Computed values

r²SCAN+rVV10 run on Zn₂CaO₃ (space group #44) finished: V/N = 13.2 Å^3/atom
DFT (r2SCAN) run on CaMg3(CO3)4 (space group R32) finished: V/N = 10.1 Å^3/atom [expt.: volume = 10.20 Å³/atom (diffraction)]
hybrid DFT (HSE06) run on CuAg₂AsSe₄ (space group #121) finished: theoretical lowest direct bandgap = 0.05 eV, theoretical fundamental gap including spin–orbit effects = 0.00 eV
DFT (r2SCAN) run on Nb₅TiC₄ (space group #166) finished: V/N = 12.8 Å^3/atom
r²SCAN+U run on FeCu₂I₄ (space group #121) finished: largest site-resolved magnetic moment = 3.59 Bohr magnetons, spontaneous magnetization = 0.00 T, energy of the lowest non-ferromagnetic order relative to the ferromagnetic state = -2 meV per magnetic atom
DFT (r2SCAN) run on PdNi₂Sc₆ (space group #71) finished: heat of formation = -0.43 eV per atom
DFT (r2SCAN) run on Cu₃GdBa₄O₉ (space group #223) finished: mass density = 6.50 g/cm³, energy relative to the most stable decomposition products = -5 meV per atom, cohesive energy (E_coh) = 5.15 eV per atom, electronic DOS g(E_F) = 0.10 per eV per atom
DFT (r2SCAN) run on Ni₃La₄Ge (space group #38) finished: bulk modulus K = 48 GPa
DFT (r2SCAN) run on AuMoTi₂ (space group #123) finished: bulk modulus K = 170 GPa
r²SCAN+rVV10 run on NbZr₃Se₈ (space group #166) finished: V_avg (vs. Li, lower cutoff 0.05 V) = 1.06 V, specific capacity for lithium down to 0.05 V = 430 mAh/g, volume change on Li uptake down to 0.05 V = 69 %
r²SCAN+rVV10 run on palmierite-type Ba3Nb2O8 (space group R-3m) finished: heat of formation = -3.21 eV per atom
r²SCAN+U run on MnMgF₅ (space group #15) finished: largest site-resolved magnetic moment = 3.26 Bohr magnetons, spontaneous magnetization = 0.00 T, energy of the lowest non-ferromagnetic order relative to the ferromagnetic state = -1 meV per magnetic atom
DFT (r2SCAN) run on FeCo (space group R-3m), (0001) surface finished: surface formation energy = 2.45 J/m^2
DFT (r2SCAN) run on BeRe₂(110) surface (space group #140) finished: surface formation energy = 3.99 J/m^2
DFT (r2SCAN) run on Y3Ir (space group Pnma), (111) surface finished: surface formation energy = 1.14 J/m^2
DFT (r2SCAN) run on Th₂Si₃(114) surface (space group #44) finished: surface formation energy = 1.01 J/m^2
AFQMC on cohesion (with the RPA's size correction) run on ilmenite-type ZnTiO3 (space group R-3) finished: AFQMC cohesive energy = 5.491 eV per atom, ratio of the correlation contribution to the total cohesive energy = 42 %
the RPA on the spins' coupling (on r²SCAN+U's orbitals) run on SnMn₂CaO₆ (space group #146) finished: E_AFM − E_FM (RPA) = -19 meV per magnetic atom
PBEsol+DMFT at 600 K with U = 5.3 eV and a fixed double counting run on antiperovskite CdNi₃N, u: 5.3, double counting: fixed, kelvin: 600 finished: minimum of the magnetic-ion character at the VBM and at the CBM (DMFT, 0 if gapless or if the gap is set by a wide band) = 0.00 %
DFT (r2SCAN) run on RuMnAs (space group #189) finished: V/N = 14.8 Å^3/atom [expt.: volume = 14.76 Å³/atom (diffraction)]
DFT (r2SCAN) run on cubic CoZrF6 (space group Fm-3m) finished: largest site-resolved magnetic moment = 2.64 Bohr magnetons, spontaneous magnetization = 0.00 T
DFT (r2SCAN) run on lithium hexahydridoplatinate(IV) (space group #225) finished: magnetic moment = 0.00 μ_B/atom
DFT (r2SCAN) run on Cu2BeSnSe4 (space group I-4) finished: mass density = 5.50 g/cm³, energy relative to the most stable decomposition products = 19 meV per atom, cohesive energy (E_coh) = 3.60 eV per atom
r²SCAN+rVV10 run on Bi₂GeTe₄ (space group #166) finished: V/N = 32.6 Å^3/atom [expt.: volume = 29.61 Å³/atom (diffraction)]